First-principles data

Y2Sb (P4/nmm); HISS; computed electronic band gap: 0.00 eV
Mg4SSe3 (Pm-3m), at 6 GPa; DFT-LDA; computed electronic band gap: 1.96 eV
orthorhombic InYO3, under biaxial strain of +1.5% in the (001) plane; DSH+SOC; computed electronic band gap: 5.27 eV [measured: unstrained InYO3 (P63cm): band gap 3.8 eV (powder, diffuse reflectance edge)]
InAl2N3 (I-4m2), +1% biaxial strain in the (001) plane; DFT (PBEsol); computed electronic band gap: 1.70 eV